Computed values

| Crystal | Space group | Case | Method | Remark | Result | experiment |
|---|---|---|---|---|---|---|
| CuBa2TeO6 | C2/m, No. 12 | - | PBE | it relaxed far from the starting structure | spin moment of Cu 0.53 μB | - |
| AlFe3 | Fm-3m, No. 225 | - | r2SCAN+rVV10 | - | cohesive energy 4.77 eV per atom | - |
| hemimorphite (Zn4Si2O7(OH)2·H2O) | - | - | optB86b-vdW | - | volume 11.6 Å³ per atom | volume = 11.46 Å³/atom (70 K, diffraction) |
| BiSeI | Pnma, No. 62 | at the r2SCAN+rVV10 geometry | G0W0@r2SCAN, plus r2SCAN's shift by spin-orbit coupling | - | theoretical band gap 1.61 eV | band gap = 1.29 eV (powder, diffuse reflectance) |
| Au | - | - | rVV10 | - | elastic constant C33 145 GPa; elastic constant C44 24.3 GPa; elastic constant C66 24.3 GPa | C44 = 41.5 GPa (fcc, single crystal, 298 K) |
| blue gold (In2Au) | - | - | PBEsol | - | formation energy -0.25 eV per atom | formation enthalpy = -18 kcal/mol (298.15 K) |
| Na2MgC2O6 | R-3, No. 148 | - | PBE0 | - | theoretical band gap 7.40 eV | - |
| monoclinic WMgO4 | - | - | r²SCAN | - | formation energy -2.67 eV per atom | formation enthalpy = -345.2 kcal/mol (298 K) |
| CdSiP2 | I-42d | - | BLYP | - | volume 22.8 Å³ per atom | - |
| rutile ZnF2 | P42/mnm | - | PBEsol | - | lattice constant a 4.720 Å; lattice constant c 3.130 Å | a = 4.703, c = 3.134 Å (296 K) |
| orthopyroxene-type MnGeO3 | - | - | MS2 | - | lattice constant a 5.458 Å; lattice constant b 19.324 Å; lattice constant c 9.273 Å | a = 5.477, b = 19.267, c = 9.248 Å (diffraction, on the paper's own axes) |
| Rh2Si | Pnma, No. 62 | - | AM05 | - | spin moment of Rh 0.00 μB | - |